Calculated properties

Q: What does MACE-MPA-0 (machine-learned potential) give for Sr<sub>2</sub>HfTiO<sub>6</sub> (space group No. 38) ((001) in-plane biaxial strain of +1.5%)?
A: The mean atomic volume is 13.7 A^3/atom.

Q: What does DFT (PBEsol) give for HfCoSi (space group No. 216)?
A: The mean atomic volume is 15.6 A^3/atom.

Task: estimate the DFT (PBE) result for PbSnPBi (space group No. 160).
Answer: unit-cell parameter a 4.887 Å, c 20.29 Å, crystallographic density D<sub>x</sub> 6.718 g/cm^3 and average nearest-neighbor distance ⟨d<sub>NN</sub>⟩ 2.810 Å

Q: What does PBEsol0 give for La<sub>2</sub>BiAlO<sub>6</sub> (space group No. 12)?
A: The calculated E<sub>gap</sub> is 4.13 eV.

Task: estimate the PET-OMAD-S (machine-learned potential) result for Ta<sub>2</sub>Nb<sub>2</sub>V<sub>3</sub>N<sub>7</sub> (space group No. 12) ((001) in-plane biaxial strain of -1.2%).
Answer: mean atomic volume 9.7 A^3/atom

Q: What does PBE+D3(BJ) give for SnTiN2Cl2 (space group Pmm2)?
A: The mean atomic volume is 18.0 A^3/atom.

Q: What does DFT (PBE) give for La2TiVO6 (space group P4/mmm)?
A: The enthalpy of formation is -3.03 eV per atom.

Task: estimate the r2SCAN meta-GGA result for Hf<sub>3</sub>Si<sub>3</sub>N<sub>8</sub> (space group No. 174).
Answer: crystallographic density D<sub>x</sub> 6.479 g/cm^3, average nearest-neighbor distance ⟨d<sub>NN</sub>⟩ 1.824 Å, unit-cell parameter a 8.301 Å, c 3.143 Å and average distance from the Hf site to its 4 nearest neighbors 2.016 Å

Task: estimate the rigid-ion Morse (force field) result for BaAl2TiO6 (space group R32) (remark: without LO-TO splitting).
Answer: top zone-centre optical mode 847 cm⁻¹

Q: What does HSE06@PBE give for tungstic oxide (space group No. 63) (+4.5% [001]/[100] shear strain)?
A: The calculated E<sub>gap</sub> is 2.93 eV.
Experiment gives unstrained WO3 (monoclinic, P21/c) a band gap of 2.8 eV.

Q: What does PET-MAD-S 1.6 (machine-learned potential) give for Cd<sub>5</sub>S<sub>4</sub>Te (space group No. 160) (remark: without LO-TO splitting)?
A: The top zone-centre optical mode is 294 cm⁻¹.

Task: estimate the DFT (PBE) result for AgCu2In (space group F-43m) (at 8 GPa).
Answer: mean atomic volume 15.0 A^3/atom

Q: What does PET-OMAD-S+D3(BJ) (machine-learned potential) give for Bi<sub>6</sub>Te<sub>5</sub>Se (space group No. 156)?
A: The bulk elastic modulus is 44 GPa.

Q: What does DFT (PBE) give for CsCl-type NdCd?
A: The net spin moment is 1.99 Bohr magnetons per atom.

Task: estimate the DFT (PBEsol) result for indium (space group No. 12).
Answer: average distance from the In site to its 12 nearest neighbors 3.308 Å

Q: What does PET-OMAD-S (machine-learned potential) give for PbSi<sub>5</sub>Ge<sub>5</sub>C (space group No. 8)?
A: The Hill-averaged shear modulus G<sub>H</sub> is 43.01 GPa, the polycrystalline Young's modulus (Hill) is 108.7 GPa, the VRH Poisson's ratio is 0.264, the longitudinal acoustic velocity (polycrystalline average) is 5.245 km s⁻¹, the v<sub>t</sub> (polycrystal) is 2.970 km s⁻¹ and the Debye temperature Θ<sub>D</sub> from the average sound velocity is 359.2 K.

Task: estimate the MACE-MPA-0 (machine-learned potential) result for BaAuInAs2 (space group P3m1) (+1.5% uniaxial strain along [0001]) (remark: without LO-TO splitting).
Answer: top zone-centre optical mode 156 cm⁻¹

Q: What does WC give for ScInN<sub>2</sub> (space group No. 156)?
A: The electron effective mass m* is 0.20 mₑ.

Q: What does LAK give for CoNiCuAl (space group No. 119)?
A: The net spin moment is 0.50 Bohr magnetons per atom.

Q: What does r2SCAN meta-GGA give for NiMo<sub>2</sub> (space group No. 225)?
A: The enthalpy of formation is 0.73 eV per atom.

Q: What does PET-OMAD-S (machine-learned potential) give for Ta3Nb2VN6 (space group P-6)?
A: The mean atomic volume is 10.9 A^3/atom.

Task: estimate the SevenNet-0 (machine-learned potential) result for TaNb<sub>3</sub>Co<sub>12</sub> (space group No. 25).
Answer: mean atomic volume 12.1 A^3/atom

Task: estimate the DFT (PBE) result for gold (space group No. 139).
Answer: mean atomic volume 17.9 A^3/atom
When Au (Fm-3m) is measured, the volume is 16.96 Å³/atom (diffraction).

Task: estimate the DFT (PBEsol) result for chalcopyrite silver aluminum disulfide.
Answer: enthalpy of formation -0.76 eV per atom

Task: estimate the PET-MAD-S 1.6 (machine-learned potential) result for Zn<sub>6</sub>SeTe<sub>5</sub> (space group No. 65).
Answer: enthalpy of formation -0.30 eV per atom

Task: estimate the PET-MAD-S 1.6 (machine-learned potential) result for VMoCo<sub>2</sub>Si<sub>2</sub> (space group No. 31) ((001) in-plane biaxial strain of +1.5%).
Answer: mean atomic volume 12.3 A^3/atom

Q: What does DFT (PBE) give for NbVSiGe (space group No. 47)?
A: The enthalpy of formation is -0.19 eV per atom.

Q: What does DFT (PBE) give for Nb<sub>2</sub>Se<sub>5</sub> (space group No. 65) (remark: doubtful)?
A: The DOS(E<sub>F</sub>) is 0.863 states/eV per atom.

Q: What does MACE-MPA-0+D3(BJ) (machine-learned potential) give for CdTe2 (space group Pa-3)?
A: The bulk elastic modulus is 42 GPa.

Q: What does DFT (PBE) give for VNbC<sub>2</sub> (space group No. 187) (remark: without LO-TO splitting)?
A: The top zone-centre optical mode is 743 cm⁻¹.

Q: What does PET-OMat-S (machine-learned potential) give for CuSn<sub>3</sub> (space group No. 221)?
A: The mean atomic volume is 23.8 A^3/atom.

Q: What does DFT (PBE) give for Mg<sub>3</sub>ZnO<sub>4</sub> (space group No. 65)?
A: The lowest optical phonon frequency at Γ (imaginary shown as negative) is 151.7 cm⁻¹ and the mean clamped-ion dielectric constant is 3.607.